CeCu2Si2 [No. 139]
functional: vdW-DF3-opt2
remark: in its own antiferromagnetic order
magnetic moment per atom: 0.00 μB/atom

xenotime ErPO4
functional: r2SCANh
remark: 4f levels left out
calculated minimum direct band gap: 7.95 eV

BaCoF4 [No. 36]
functional: HSEsol
formation energy per atom: -3.28 eV per atom

rhombohedral BiFeO3
functional: HSE06
orientation-averaged shear modulus G: 35.8 GPa
orientation-averaged Young's modulus: 95.5 GPa
isotropic transverse contraction ratio: 0.335
stiffness matrix element C11: 217 GPa
stiffness matrix element C12: 106 GPa
stiffness matrix element C13: 31.9 GPa
experiment: C11 = 215 GPa (by acoustic pump-probe spectroscopy, on a single crystal)

EuMg2Sb2 [P-3m1]
functional: B3LYP
calculated minimum direct band gap: 2.35 eV

alpha-ZrW2O8
functional: r2SCAN+D3
remark: D3 may have made this false
calculated band gap: 4.18 eV
experiment: band gap = 4.0 eV (powder)

A15 Ti3Ir [No. 223]
functional: revPBE+D3
longitudinal sound speed c_l: 4.88 km s⁻¹
S-wave velocity V_S: 1.67 km s⁻¹
Debye temperature (Θ_D): 230 K
experiment: Debye temperature = 238 K (A15)

hercynite (FeAl2O4)
functional: RPBE
V/N: 10.1 Å^3/atom
experiment: volume = 9.69 Å³/atom (diffraction)

antifluorite Be2C
functional: revPBE+D3
orientation-averaged shear modulus G: 267 GPa
orientation-averaged Young's modulus: 571 GPa
isotropic transverse contraction ratio: 0.0676
stiffness matrix element C11: 622 GPa
stiffness matrix element C12: 19.3 GPa
stiffness matrix element C13: 19.3 GPa
experiment: Young's modulus = 310 GPa (fibre, tensile modulus), Poisson's ratio = 0.1 (ceramic, 298 K, hot pressed, 92% dense, 90-96% pure)

γ-Sn3N4
functional: r2SCAN
formation energy per atom: 0.08 eV per atom

orthorhombic perovskite LaGaO3
functional: PBEsol
V/N: 11.8 Å^3/atom
experiment: volume = 11.74 Å³/atom (diffraction)

monoclinic Fe4Al13
functional: HSEsol
formation energy per atom: -0.12 eV per atom

double perovskite Sr2YbNbO6
functional: r2SCAN+rVV10
formation energy per atom: -3.36 eV per atom

RbTbSe2 [No. 166]
functional: r2SCAN+rVV10
unit cell dimension a: 4.207 Å
unit-cell parameter c: 23.691 Å
experiment: a = 4.22, c = 23.631 Å (153 K, diffraction)

chalcopyrite ZnSiAs2
functional: HSE06+D3
calculated minimum direct band gap: 1.70 eV
experiment: smallest direct gap = 2.12 eV (chalcopyrite, 300 K, A transition, pseudodirect material)

CsSCN [No. 62]
functional: r2SCAN+rVV10
formation energy per atom: -0.58 eV per atom
experiment: formation enthalpy = -50 kcal/mol, or -0.542 eV/atom (298 K, thiocyanate)

wolframite-type MgWO4 [No. 13]
functional: r2SCAN0
formation energy per atom: -2.61 eV per atom
experiment: formation enthalpy = -345.2 kcal/mol (298 K)

cubic Cs2NaFeCl6
functional: r2SCAN+rVV10
remark: the highest of several; with HSE06's ε∞
LO phonon frequency at Γ: 304 cm-1

delafossite CuFeO2
functional: revTPSS
V/N: 11.3 Å^3/atom
experiment: volume = 11.41 Å³/atom (diffraction)

otavite (CdCO3)
functional: rev-vdW-DF2
calculated band gap: 2.77 eV

Bi2I4O13 [No. 19]
functional: r2SCAN0
V/N: 15.7 Å^3/atom
experiment: volume = 15.62 Å³/atom (163 K, diffraction)

monoclinic TaNi3
functional: rVV10
unit cell dimension a: 4.573 Å
unit-cell parameter b: 5.159 Å
unit-cell parameter c: 8.700 Å
unit-cell angle β: 100.82 degrees
experiment: a = 4.532, b = 5.125, c = 8.632 Å (quoted cell, on the paper's own axes)

RbAuCl4 [No. 15]
functional: r2SCANh
calculated minimum direct band gap: 3.04 eV

Rb2In2(Te4O10)(TeO3)2 [No. 2]
functional: LDA
unit cell dimension a: 5.710 Å
unit-cell parameter b: 7.383 Å
unit-cell parameter c: 10.920 Å
interaxial angle alpha: 79.24 degrees
unit-cell angle β: 89.48 degrees
unit cell angle ∠(a, b): 70.75 degrees